Simulation summary

Formula & Space group & Case & lab value & Functional & Remark & Result \\
\hline
cubic HgTe & No. 216 & - & melting point = 946.15 K & DFT-r2SCAN & - & melting point 805.5 K \\
ordered Al$_{0.75}$Ga$_{0.25}$Sb & No. 215 & at a pressure of 1.5 GPa & - & B3LYP & - & calculated smallest direct gap 1.827 eV \\
FeGa2S4 & - & sheet & - & DFT-PBE & not the ground state & work function 4.12 eV \\
potassium tantalum oxide (KTaO$_{3}$) & No. 160 & - & KTaO3 (cubic perovskite, Pm-3m): density = 7.012 g/cm³ & DFT-PBE & - & density 6.817 g/cm³; mean distance to the nearest neighbour 2.159 Å; lattice constant a 5.694 Å; lattice constant c 6.975 Å; mean distance from the K site to its 6 nearest neighbours 2.839 Å \\
wurtzite CuCl & - & ε$_{biax}$ = -0.5% in the (0001) plane & - & DFT-PBE & - & strain normal to the (0001) plane 0.528 % \\
La2BiO2 & I4/mmm & - & - & MACE-MPA-0 (machine-learned potential) & - & energy of formation -2.81 eV/atom \\
CuCNO & No. 160 & - & - & PBE+D3 & - & calculated smallest direct gap 1.886 eV \\
PNbO$_{4}$ & No. 65 & - & - & SevenNet-l3i5 (machine-learned potential) & - & volume 10.0 Å³/atom \\
zinc oxide (ZnO) & No. 186 & - & ZnO (phase not stated): band gap = 3.2 eV (probably optical gap) & HSE06+D3(BJ)-ATM & - & calculated band gap 2.34 eV \\
Zr$_{4}$CN$_{3}$ & No. 221 & - & - & DFT-PBE & - & density of states within about 0.2 eV of the Fermi level 0.291 states/eV per atom \\
CrSe & F-43m & - & CrSe (P63/mmc): ordered moment = 2.9 μB (powder, for Cr, in the basal plane, neutron diffraction) & DFT (LDA) & - & density of states within about 0.2 eV of the Fermi level 0.702 states/eV per atom; mean Fermi velocity 4.143 10⁵ m/s; spin polarisation near the Fermi level 100 %; largest spin moment on one atom 4.128 μB \\
SnSeTe & - & 2D slab & - & RPBE & - & density of states within about 0.2 eV of the Fermi level 0.817 states/eV per atom \\